[r2SCAN] Ba2HfZrO6 (barium hafnium zirconium oxide) [P4/mmm]: magnetic moment = 0.00 μ_B/atom
[r2SCAN+U] Mn7Pr8GeO24 [P-1] (remark: 4f moments left out): magnetic moment = 0.72 μ_B/atom
[PBE] SrGe(BO3)2 [R-3]: heat of formation = -2.37 eV/atom
[r2SCAN] YGa [Cmcm]: heat of formation = -0.76 eV/atom; vs experiment: formation enthalpy = -140 kJ/mol (powder, high-temperature direct synthesis calorimetry)
[r2SCAN] BeCr2S4 (beryllium chromium sulfide) [Fd-3m]: magnetic moment = 0.00 μ_B/atom
[r2SCAN linear response] Sr2FeRuO6 (strontium iron ruthenium oxide) [P4/mmm]: Weiss constant θ from linear-response Jij = -540 K
[r2SCAN] Gd4Mg2Cu3 [Cmmm]: volume = 24.0 Å³/atom
[r2SCAN] Ca-Pt-Zn compound CaPtZn [F-43m]: heat of formation = -0.61 eV/atom
[r2SCAN+D4] 2H-molybdenum diselenide: volume = 21.3 Å³/atom
[r2SCAN] ZnP2N4 [I-42d]: heat of formation = -0.41 eV/atom
[r2SCAN] Nb3O2 (niobium oxide) [P4/mmm]: volume = 14.5 Å³/atom
[r2SCAN] Na2NiRh3B4 (sodium nickel rhodium boride) [C222]: magnetic moment = 0.00 μ_B/atom